Simulation summary

Si / GGA-PBE / lattice parameter a: 5.469 angstrom / ρ_calc: 2.281 g/cm3 / mean nearest-neighbour (NN) spacing: 2.368 angstrom / average distance from Si to its 4 nearest neighbors: 2.368 angstrom [experimental value: a = 5.431 Å (face-centred cubic), density = 2.33 g/cm³ (cubic, 298 K)]
Hf2CN (C2), S substituting for C (site 3 of 3), 1 in 9 / GGA-PBE / lattice parameter a: 5.663 angstrom / lattice parameter b: 9.823 angstrom / unit-cell parameter c: 5.661 angstrom / ⟨d⟩ from the doped site to its 6 NNs: 2.472 angstrom / per-atom volume change ΔV/V_0: 2.156 %
Si6Ge3CSn2 (P1), substitutional As impurity at the Ge site (next to 1 Ge, 1 Si and 2 Sn), 1 in every 12 substituted / GGA-PBEsol / lattice parameter a: 6.684 angstrom / lattice parameter b: 6.686 angstrom / unit-cell parameter c: 6.715 angstrom / ⟨d⟩ from the doped site to its 4 NNs: 2.498 angstrom / per-atom volume change ΔV/V_0: 0.051 %
In4P2AsSb (R3m), substitutional Sn impurity at the In site (next to 3 P and 1 Sb), doped with 6.25% tin / GGA-PBE / lattice parameter a: 4.393 angstrom / unit-cell parameter c: 42.89 angstrom / ⟨d⟩ from the doped site to its 4 NNs: 2.723 angstrom / per-atom volume change ΔV/V_0: 0.816 %
RuNiAgAl2 (I4mm), Pt substituting for Ag, 1 in 5 / GGA-PBEsol / lattice parameter a: 2.967 angstrom / unit-cell parameter c: 15.15 angstrom / ⟨d⟩ from the doped site to its 14 NNs: 2.804 angstrom / per-atom volume change ΔV/V_0: -0.620 %
ordered Ge0.25Si0.75O2 (Cmmm), substitutional Ag impurity at the Si site (site 2 of 2), 1 in every 6 substituted / GGA-PBE / lattice parameter a: 6.156 angstrom / lattice parameter b: 6.292 angstrom / unit-cell parameter c: 5.563 angstrom / ⟨d⟩ from the doped site to its 6 NNs: 2.012 angstrom / per-atom volume change ΔV/V_0: 7.001 %
In2WO6 (indium tungsten oxide) (P4_2/mnm) / GGA-PBE / lattice parameter a: 4.877 angstrom / unit-cell parameter c: 9.648 angstrom / ρ_calc: 7.373 g/cm3 / mean nearest-neighbour (NN) spacing: 1.987 angstrom / minimum interatomic distance: 1.933 angstrom
Sr3GaN3 (strontium gallium nitride) (P6_3/m) / GGA-PBE / lattice parameter a: 7.617 angstrom / unit-cell parameter c: 5.438 angstrom / ρ_calc: 4.554 g/cm3 / mean nearest-neighbour (NN) spacing: 2.196 angstrom / average distance from Ga to its 3 nearest neighbors: 1.928 angstrom [experimental value: a = 7.584, c = 5.41 Å (235 K, X-ray diffraction), density = 4.616 g/cm³ (hexagonal, 235 K, calculated from X-ray cell)]
ordered In0.5Al0.5N (I-42d), substitutional Pb impurity at the In site, 1 in every 8 substituted / r²SCAN / lattice parameter a: 4.734 angstrom / unit-cell parameter c: 9.219 angstrom / ⟨d⟩ from the doped site to its 4 NNs: 2.284 angstrom / per-atom volume change ΔV/V_0: 1.526 %
Ga5InAs2Sb4 (P3m1) / r²SCAN / lattice parameter a: 4.286 angstrom / unit-cell parameter c: 21.00 angstrom
HfSnO4 (Cmmm) / GGA-PBEsol / lattice parameter a: 6.784 angstrom / lattice parameter b: 6.836 angstrom / unit-cell parameter c: 3.199 angstrom / ρ_calc: 8.086 g/cm3 / mean nearest-neighbour (NN) spacing: 2.074 angstrom / minimum interatomic distance: 2.071 angstrom
GaN (gallium nitride), substitutional O impurity at the N site, 1 in every 18 substituted / GGA-PBE / lattice parameter a: 3.231 angstrom / unit-cell parameter c: 5.274 angstrom / ⟨d⟩ from the doped site to its 4 NNs: 2.054 angstrom / per-atom volume change ΔV/V_0: 1.259 %
CuBa2O2Cl (R-3m), substitutional Cd impurity at the Cu site, 1 in every 4 substituted / GGA-PBEsol / lattice parameter a: 4.216 angstrom / unit-cell parameter c: 28.84 angstrom / ⟨d⟩ from the doped site to its 2 NNs: 2.121 angstrom / per-atom volume change ΔV/V_0: 1.823 %
BaSrTi2O6 (barium strontium titanium oxide) (P4mm) / GGA-PBEsol / lattice parameter a: 3.929 angstrom / unit-cell parameter c: 7.944 angstrom
intermetallic TiCd (P4/nmm), substitutional Pb impurity at the Cd site, doped with 5.56% lead / GGA-PBEsol / lattice parameter a: 2.873 angstrom / unit-cell parameter c: 8.910 angstrom / ⟨d⟩ from the doped site to its 12 NNs: 3.060 angstrom / per-atom volume change ΔV/V_0: 1.145 %
Mg6SiGe2 (Immm) / GGA-PBE / lattice parameter a: 4.529 angstrom / lattice parameter b: 6.389 angstrom / unit-cell parameter c: 13.56 angstrom / ρ_calc: 2.702 g/cm3 / mean nearest-neighbour (NN) spacing: 2.761 angstrom / average distance from Ge to its 8 nearest neighbors: 2.774 angstrom
ordered Zr0.5Ti0.5N (P4/mmm) / GGA-PBE / lattice parameter a: 3.151 angstrom / unit-cell parameter c: 4.434 angstrom / ρ_calc: 6.304 g/cm3 / mean nearest-neighbour (NN) spacing: 2.217 angstrom / minimum interatomic distance: 2.217 angstrom
intermetallic PtNi6 (C2/m) / LDA / lattice parameter a: 10.61 angstrom / lattice parameter b: 2.532 angstrom / unit-cell parameter c: 6.047 angstrom / ρ_calc: 11.99 g/cm3 / mean nearest-neighbour (NN) spacing: 2.419 angstrom / conventional-cell β: 111.1 degrees
rhombohedral BaTiO3 (R3m), under +1.2% of biaxial strain in the (0001) plane / GGA-PBE / lattice parameter a: 5.794 angstrom / unit-cell parameter c: 7.042 angstrom [experimental value: unstrained BaTiO3 (R3m): a = 5.654, c = 6.954 Å (diffraction)]
Nb2W2SSe7 (P3m1) / PBE+D3(BJ) / lattice parameter a: 3.329 angstrom / unit-cell parameter c: 25.20 angstrom
ordered Al0.75In0.25As (P-43m), substitutional Sn impurity at the As site, 1 in every 16 substituted / GGA-PBE / lattice parameter a: 5.872 angstrom / ⟨d⟩ from the doped site to its 4 NNs: 2.664 angstrom / per-atom volume change ΔV/V_0: 1.756 %
Al3BAs4 (R3m), substitutional Ga impurity at the Al site (site 3 of 3), 1 in every 12 substituted / r²SCAN / lattice parameter a: 3.868 angstrom / unit-cell parameter c: 38.28 angstrom / ⟨d⟩ from the doped site to its 4 NNs: 2.421 angstrom / per-atom volume change ΔV/V_0: -0.067 %
SnSi5C6 (P3m1), substitutional B impurity at the C site (site 1 of 6), 1 in every 18 substituted / GGA-PBE / lattice parameter a: 3.182 angstrom / unit-cell parameter c: 15.80 angstrom / ⟨d⟩ from the doped site to its 4 NNs: 1.973 angstrom / per-atom volume change ΔV/V_0: 1.147 %
β-tridymite SiO2 (P6_3/mmc) / GGA-PBE / lattice parameter a: 5.306 angstrom / unit-cell parameter c: 8.660 angstrom / ρ_calc: 1.890 g/cm3 / mean nearest-neighbour (NN) spacing: 1.624 angstrom / average distance from Si to its 4 nearest neighbors: 1.624 angstrom [experimental value: a = 5.03, c = 8.22 Å (high tridymite, above 200 C), density = 2.2 g/cm³ (high tridymite, high-temperature form)]